First-principles data

Within AM05, rhombohedral C1 N1 Ta1 Ti1 (R3m, No. 160) is found to have an average volume per atom of 10.2 Å^3/atom.

cubic ordered Hf0.75Ti0.25O2 (P-43m, No. 215) was studied in PET-OMAD-S (machine-learned potential), where its average volume per atom equals 10.5 Å^3/atom.

Within DFT-PBE, bcc vanadium is found to have an average volume per atom of 13.5 Å^3/atom. In experiments on it, the volume is 13.94 Å³/atom (diffraction).

Within SevenNet-l3i5 (machine-learned potential), A15 vanadium-gallium is found to have an average volume per atom of 13.7 Å^3/atom.

Within DFT-PBEsol, orthorhombic Hf2 N3 Ti1 (Immm, No. 71) (biaxial ε_∥ = +1.5%, (010) plane) is found to have an average volume per atom of 11.0 Å^3/atom.

Within MACE-MPA-0 (machine-learned potential), Ruddlesden–Popper bilayer strontium ruthenate (I4/mmm, No. 139) (-2% uniaxial deformation along [100]) is found to have an average volume per atom of 13.4 Å^3/atom. In the lab, unstrained Sr3Ru2O7 (I4/mmm) shows a volume of 12.96 Å³/atom (diffraction).

β-quartz germanium dioxide was studied in DFT-r2SCAN, where its average volume per atom equals 16.4 Å^3/atom. As measured, GeO2 (P42/mnm) has a volume of 9.26 Å³/atom (diffraction).

Within DFT-PBEsol, tetragonal Ni1 W1 (P4/mmm, No. 123) is found to have an average volume per atom of 13.0 Å^3/atom.